Computed values

rock-salt ZrC by DFT (LDA) => volume 12.6 Å³ per atom [observed: volume 12.98 Å³/atom (298 K, diffraction)]
HfTa₂ (P6̄m2), on the lattice of HfZr2 by DFT (LDA) => density of states within about 0.2 eV of the Fermi level 1.310 states/eV per atom, mean Fermi velocity 3.203 10⁵ m/s
LiRhF4 (Cmmm), +1.2% uniaxial strain along [010] by DFT-r2SCAN => lowest optical phonon at the zone centre (negative if imaginary) 58.71 cm⁻¹
Cu₂CdGeSe₂S₂ (P1) by PBEsol+D3 => volume 20.5 Å³ per atom